First-principles data

high cristobalite (SiO2) (+1.2% [111] uniaxial strain) was studied in PET-OMAD-S+D3(BJ) (machine-learned potential) (remark: without LO-TO splitting), where its highest Γ-point phonon frequency equals 1181 cm-1. Experiment gives unstrained SiO2 (P42/mnm) a highest zone-centre phonon of 966.2 cm⁻¹ (Raman).

Within PBE, the iridium platinum silicide IrPt3Si4 in #6 is found to have a volume of 15.1 Å³/atom.

Within WC, a 2D sheet of bismuth sulfide Bi2S3 (strained +2% along both in-plane axes) is found to have a CBM depth below vacuum of 5.87 eV.

the yttrium chromium boride Y5Cr2B7 in #65 was studied in PBE, where its unit-cell parameter a equals 8.264 Å, its lattice parameter b equals 14.52 Å and its unit-cell parameter c equals 3.679 Å.